DFT results

When magnesium niobate in Pbcn is calculated with LDA, the static dielectric constant is 20.9. In experiments on MgNb2O6 (Pbcn), the static permittivity is 21.4 (ceramic, at microwave frequency).
We ran OFR2 on beta-NiGa and found that its average volume per atom is 11.8 Å³/atom. In the lab, NiGa (Pm-3m) shows a volume of 12.02 Å³/atom (diffraction).
We ran HSE06 on phase II cesium nitrate and found that its calculated smallest direct gap is 5.55 eV.
When europium diselenide in I4/mcm is calculated with rVV10, the average volume per atom is 26.4 Å³/atom.
We ran r²SCAN0 on BaTm2ZnO5 in Pnma and found that its average volume per atom is 13.1 Å³/atom. As measured, it has a volume of 13.57 Å³/atom (diffraction).
We ran PBE0 on ErPdSb in F-43m and found that its average volume per atom is 23.0 Å³/atom.
When rhombohedral boron carbide is calculated with PBE+D3 (remark: of the electrons alone, at long wavelengths), the refractive index is 2.88 and the optical anisotropy Δn is 0.292. In the lab, it shows a refractive index of 3.231 (trigonal, at 589 nm).
We ran PBEsol on Heusler Ni2MnIn and found that its a-axis lattice constant is 5.959 Å. Measurements on it find a = 6.068 Å.
When sodium chloride is calculated with PBE0, the calculated smallest direct gap is 7.18 eV. When NaCl (Fm-3m) is measured, the band gap is 8.6 eV (NaCl structure).
When KBiSe2 in R-3m is calculated with r2SCAN, the average volume per atom is 30.5 Å³/atom. In the lab, KBiSe2 (R-3m) shows a volume of 30.22 Å³/atom (298 K, diffraction).
When wolframite-type manganese molybdate is calculated with revPBE, the static dielectric constant is 24.3. In experiments on MnMoO4 (C2/m), the static permittivity is 8.5 (ceramic, microwave frequency).
We ran r²SCAN+D4 on Heusler Ni2NbGa and found that its ΔEf is -0.37 eV atom⁻¹.
We ran r²SCAN+rVV10, corrected for spin-orbit coupling on LiSn2As2 in R-3m and found that its ΔEf is -0.30 eV atom⁻¹.
We ran HSE06, corrected for spin-orbit coupling on foordite tin niobate and found that its calculated smallest direct gap is 2.77 eV.
When wolframite indium tantalate is calculated with HSE06, corrected for spin-orbit coupling, the calculated energy gap is 5.33 eV.
When rhombohedral vanadium sesquioxide is calculated with PBE+U, the ΔEf is -2.48 eV atom⁻¹. Experimentally, it has a formation enthalpy of -1219.6 kJ/mol, or -2.5281 eV/atom (rhombohedral, 298 K).